Computed values

We ran r2SCAN on the lutetium indium oxide Lu<sub>3</sub>InO<sub>6</sub> (#148) and found that its volume is 13.7 Å³/atom.
When the strontium gallium nitride SrGa<sub>2</sub>N<sub>2</sub> (#166) is calculated with r2SCAN, the volume is 14.4 Å³/atom.
When MoO<sub>3</sub>·H<sub>2</sub>O (#1) is calculated with r2SCAN+rVV10, the volume is 10.8 Å³/atom.
We ran r2SCAN on the ruthenium osmium silicide Ru<sub>3</sub>OsSi<sub>4</sub> (#146) and found that its volume is 13.1 Å³/atom.
When AlSi<sub>2</sub>C<sub>2</sub>N (#156) is calculated with HSE06, the volume is 10.3 Å³/atom.
When the beryllium niobium oxide Be<sub>2</sub>Nb<sub>2</sub>O<sub>7</sub> (#2) is calculated with HSE06, the volume is 10.4 Å³/atom.
When RaGeAs2 (P21/c) is calculated with HSE06+D3, the volume is 28.6 Å³/atom.
When the lead telluride PbTe<sub>2</sub> (#205) is calculated with r2SCAN+rVV10, the volume is 37.8 Å³/atom.
When GeSiAsP (R3m) is calculated with r2SCAN+rVV10, the volume is 22.3 Å³/atom.
When Y<sub>3</sub>SbO<sub>3</sub> (#62) is calculated with r2SCAN, the volume is 18.6 Å³/atom.
When the titanium tungsten oxide TiWO<sub>5</sub> (#85) is calculated with r2SCAN+U, the volume is 13.2 Å³/atom.
We ran r2SCAN+rVV10 on the bismuth oxide BiO<sub>2</sub> (#15) and found that its volume is 14.0 Å³/atom. In the lab, it shows a volume of 13.98 Å³/atom (diffraction).
We ran r2SCAN on intermetallic TlPb<sub>2</sub> (#164) and found that its volume is 31.0 Å³/atom.
When Zn<sub>2</sub>GaO<sub>2</sub>N (#156) is calculated with HSE06, the volume is 11.7 Å³/atom.
When the strontium gallium oxide Sr<sub>2</sub>Ga<sub>2</sub>O<sub>5</sub> (#61) is calculated with r2SCAN, the volume is 14.3 Å³/atom.
When AlHfTe3 (R-3) is calculated with r2SCAN, the volume is 32.3 Å³/atom.
When the cadmium phosphide CdP<sub>2</sub> (#20) is calculated with HSEsol, the volume is 23.1 Å³/atom. As measured, CdP2 (Pna21) has a volume of 23.07 Å³/atom (diffraction).
When the thulium magnesium sulfide Tm<sub>5</sub>Mg<sub>2</sub>S<sub>8</sub> (#139) is calculated with r2SCAN, the volume is 20.6 Å³/atom.
We ran r2SCAN on the magnesium bismuth nitride Mg<sub>24</sub>Bi<sub>8</sub>N<sub>7</sub> (#221) and found that its volume is 17.7 Å³/atom.
We ran r2SCAN on the lithium bismuth oxide LiBiO<sub>3</sub> (#148) and found that its volume is 12.5 Å³/atom.
We ran r2SCAN on intermetallic Nb<sub>3</sub>In (#123) and found that its volume is 18.9 Å³/atom. In the lab, Nb3In (Pm-3n) shows a volume of 18.64 Å³/atom (diffraction).
We ran r2SCAN+rVV10 on CsGa<sub>2</sub>SbTe<sub>2</sub> (#115) and found that its volume is 33.6 Å³/atom.
When Sc5S4Cl2 (P-3m1) is calculated with r2SCAN, the volume is 19.4 Å³/atom.
We ran r2SCAN on the thorium phosphide Th<sub>3</sub>P<sub>4</sub> (#220) and found that its volume is 23.3 Å³/atom. Experimentally, Th3P4 (I-43d) has a volume of 22.85 Å³/atom (diffraction).
When MgMoO4 (P-1) is calculated with HSE06, the volume is 10.9 Å³/atom. When MgMoO4 (C2/m) is measured, the volume is 13.23 Å³/atom (293 K, diffraction).
We ran r2SCAN+rVV10 on the yttrium bismuth oxide Y<sub>2</sub>BiO<sub>2</sub> (#139) and found that its volume is 20.0 Å³/atom.
When intermetallic NiZn<sub>2</sub> (#62) is calculated with r2SCAN, the volume is 12.3 Å³/atom.
We ran r2SCAN on Cs<sub>2</sub>Bi<sub>2</sub>V<sub>2</sub>MoO<sub>12</sub> (#9) and found that its volume is 18.2 Å³/atom.
When LiBaYMg<sub>2</sub>Ag<sub>2</sub>Sb<sub>4</sub> (#11) is calculated with r2SCAN, the volume is 26.7 Å³/atom.
When the titanium molybdenum nitride TiMo<sub>3</sub>N<sub>4</sub> (#187) is calculated with r2SCAN, the volume is 9.9 Å³/atom.
When TiTaO2 (R-3m) is calculated with SCAN, the volume is 11.7 Å³/atom.
We ran r2SCAN on intermetallic SmMnGa (#62) and found that its volume is 21.3 Å³/atom.